| crystal | symmetry | case | method | cell volume per atom [Å³ per atom] | observed |
|---|---|---|---|---|---|
| tetragonal Al₅Pt₂Ir₇Zr₃Ba₂ | #99 | - | r²SCAN | 18.8 | - |
| monoclinic Pa₄Cu₂O₁₁ | #15 | - | HSE | 15.8 | - |
| tetragonal AlGaZnO₄ | #91 | - | r²SCAN | 9.9 | - |
| Mg32BeV7O40 | P4/m | - | r2SCAN+U | 9.4 | - |
| BaNi7Co2O18 | C2/m | - | r2SCAN+U+rVV10 | 13.4 | - |
| Ba2In2O5 | Ima2 | - | r²SCAN | 17.0 | volume = 16.97 Å³/atom (diffraction) |
| RuSbS | P1 | no spin | r2SCAN+rVV10 | 19.3 | - |
| orthorhombic Ta₂TiLu₂Si₄ | #62 | - | r²SCAN | 17.1 | - |